Formula, Space group, Case, Theory, Remark, Result, experimental value
rhombohedral ordered Sc0.5Al0.5N, R3m, -3% biaxial strain in the (11-20) plane, PBEsol on HSE06 bands + spin-orbit coupling, -, "electron mobility at 300 K (mean over directions) 59.44 cm²/(V s); electron mobility at 300 K (in the strained plane, on average) 51.51 cm²/(V s); electron mobility at 300 K (normal to the strained plane) 75.30 cm²/(V s)", -
zinc-blende AlAs, F-43m, -, PBEsol on HSE06 bands + spin-orbit coupling, -, "electron mobility at 300 K (mean over directions) 479.3 cm²/(V s); electron mobility at 300 K (in the strained plane, on average) 479.3 cm²/(V s); electron mobility at 300 K (normal to the strained plane) 479.3 cm²/(V s); hole mobility at 300 K (mean over directions) 195.8 cm²/(V s); hole mobility at 300 K (in the strained plane, on average) 195.8 cm²/(V s); hole mobility at 300 K (normal to the strained plane) 195.8 cm²/(V s)", "electron mobility = 280 cm²/(V s) (300 K, Hall mobility, highest experimental value), hole mobility = 200 cm²/(V s) (zincblende, 300 K, intrinsic)"
ZnO, F-43m, +0.8% biaxial strain in the (110) plane, PBEsol on HSE06 bands + spin-orbit coupling, -, "electron mobility at 300 K (mean over directions) 410.0 cm²/(V s); electron mobility at 300 K (in the strained plane, on average) 415.0 cm²/(V s); electron mobility at 300 K (normal to the strained plane) 399.8 cm²/(V s)", "unstrained ZnO (zincite, P63mc): electron mobility = 200 cm²/(V s) (lattice mobility)"
tetragonal ordered In0.5Al0.5Sb, P-4m2, -, PBEsol on HSE06 bands + spin-orbit coupling, "doubtful: differences from other cells or methods may come from unequal k-meshes, smearings or other settings", electron mobility at 300 K (mean over directions) 7068 cm²/(V s); electron mobility at 300 K (in the basal plane) 7009 cm²/(V s); electron mobility at 300 K (along c) 7187 cm²/(V s), -
orthorhombic MgGa2SiN4, Pmm2, -, PBEsol on HSE06 bands + spin-orbit coupling, -, electron mobility at 300 K (mean over directions) 566.3 cm²/(V s); hole mobility at 300 K (mean over directions) 19.45 cm²/(V s), -
tetragonal KInTe2, I-4m2, -, PBEsol on HSE06 bands + spin-orbit coupling, -, electron mobility at 300 K (mean over directions) 278.1 cm²/(V s); electron mobility at 300 K (in the basal plane) 257.7 cm²/(V s); electron mobility at 300 K (along c) 318.9 cm²/(V s), -
trigonal ZrSSe, P3m1, +3% biaxial strain in the (0001) plane, PBEsol on HSE06 bands + spin-orbit coupling, -, "electron mobility at 300 K (mean over directions) 14.04 cm²/(V s); electron mobility at 300 K (in the strained plane, on average) 18.77 cm²/(V s); electron mobility at 300 K (normal to the strained plane) 4.581 cm²/(V s); hole mobility at 300 K (mean over directions) 31.83 cm²/(V s); hole mobility at 300 K (in the strained plane, on average) 18.83 cm²/(V s); hole mobility at 300 K (normal to the strained plane) 57.83 cm²/(V s)", -
monoclinic Zn2HfO4, C2/m, -, PBEsol on HSE06 bands + spin-orbit coupling, -, electron mobility at 300 K (mean over directions) 136.2 cm²/(V s), -
orthorhombic Al2BN2P, Imm2, -, PBEsol on HSE06 bands + spin-orbit coupling, -, electron mobility at 300 K (mean over directions) 660.0 cm²/(V s); hole mobility at 300 K (mean over directions) 166.6 cm²/(V s), -
GaAlN2, R3m, -0.5% uniaxial strain along [11-20], PBEsol on HSE06 bands + spin-orbit coupling, doubtful: the differences between the cells may be largely numerical noise or rounding, electron mobility at 300 K (mean over directions) 1427 cm²/(V s); electron mobility at 300 K (along the stress) 1460 cm²/(V s), "Al0.5Ga0.5N (alloy, P63mc): electron mobility = 33.6 cm²/(V s) (film, doped, 1.4e+18 carriers per cm³, 295 K, Hall mobility, van der Pauw Hall effect)"
rhombohedral AuAlS2, R-3m, -1% biaxial strain in the (0001) plane, PBEsol on HSE06 bands + spin-orbit coupling, -, "electron mobility at 300 K (mean over directions) 511.4 cm²/(V s); electron mobility at 300 K (in the strained plane, on average) 552.0 cm²/(V s); electron mobility at 300 K (normal to the strained plane) 430.3 cm²/(V s); hole mobility at 300 K (mean over directions) 48.44 cm²/(V s); hole mobility at 300 K (in the strained plane, on average) 48.42 cm²/(V s); hole mobility at 300 K (normal to the strained plane) 48.47 cm²/(V s)", -
tetragonal AlBN2, P-4m2, -, PBEsol on HSE06 bands + spin-orbit coupling, -, electron mobility at 300 K (mean over directions) 460.8 cm²/(V s); electron mobility at 300 K (in the basal plane) 463.1 cm²/(V s); electron mobility at 300 K (along c) 456.3 cm²/(V s), -